Calculated properties

* ZnCsI3 (Cmc21): DFT (LDA) (remark: without LO-TO splitting) highest phonon wavenumber at q = 0 (without LO–TO splitting) 205 cm-1
* Mg5OTe4 (I-4m2): DFT (PBEsol) (remark: without LO-TO splitting) highest phonon wavenumber at q = 0 (without LO–TO splitting) 372 cm-1
* Pb4S2SeTe (I-4m2): PET-OMAD-S (machine-learned potential) (remark: without LO-TO splitting) highest phonon wavenumber at q = 0 (without LO–TO splitting) 187 cm-1
* strontium carbide (SrC2) (P42/mnm): optB88-vdW (remark: without LO-TO splitting) highest phonon wavenumber at q = 0 (without LO–TO splitting) 1864 cm-1 [observed: SrC2 (I4/mmm): highest zone-centre phonon = 1852 cm⁻¹ (Raman)]
* MgSiPBi (I212121): DFT (PBEsol) (remark: without LO-TO splitting) highest phonon wavenumber at q = 0 (without LO–TO splitting) 423 cm-1
* NiTe2 (Pnnm): hybrid DFT (HSE06) (remark: without LO-TO splitting) highest phonon wavenumber at q = 0 (without LO–TO splitting) 209 cm-1
* Al2B3N5 (Imm2), (001) in-plane biaxial strain of +2%: DFT (PBEsol) (remark: without LO-TO splitting) highest phonon wavenumber at q = 0 (without LO–TO splitting) 1026 cm-1
* nickel dioxide (NiO2) (P63mc): HSE06+D3 (remark: without LO-TO splitting) highest phonon wavenumber at q = 0 (without LO–TO splitting) 720 cm-1
* Ni4Ca2B4ON (Cmmm): DFT (r2SCAN) (remark: without LO-TO splitting) highest phonon wavenumber at q = 0 (without LO–TO splitting) 1237 cm-1
* AuSbAs (P3m1): hybrid DFT (HSE06) (remark: without LO-TO splitting) highest phonon wavenumber at q = 0 (without LO–TO splitting) 145 cm-1
* FeLaSi3 (I4mm): DFT (r2SCAN) (remark: without LO-TO splitting) highest phonon wavenumber at q = 0 (without LO–TO splitting) 378 cm-1
* Sn2Si3C3 (Pm), constrained to the Ge2Si3C3 lattice: DFT (PBEsol) (remark: without LO-TO splitting) highest phonon wavenumber at q = 0 (without LO–TO splitting) 1042 cm-1
* Lu4PAsBiSb (P2/m): MACE-MPA-0 (machine-learned potential) (remark: without LO-TO splitting) highest phonon wavenumber at q = 0 (without LO–TO splitting) 256 cm-1
* GaInPSb (Pmm2), under uniaxial strain of -1.5% in the [100] direction: hybrid DFT (HSE06) (remark: without LO-TO splitting) highest phonon wavenumber at q = 0 (without LO–TO splitting) 327 cm-1
* Al5In2Sb4As3 (R3m), 1 GPa: DFT (PBEsol) (remark: without LO-TO splitting) highest phonon wavenumber at q = 0 (without LO–TO splitting) 368 cm-1
* Cd3ZnO4 (P-43m), +1% biaxial strain in the (110) plane: vdW-DF3-opt1 (remark: without LO-TO splitting) highest phonon wavenumber at q = 0 (without LO–TO splitting) 489 cm-1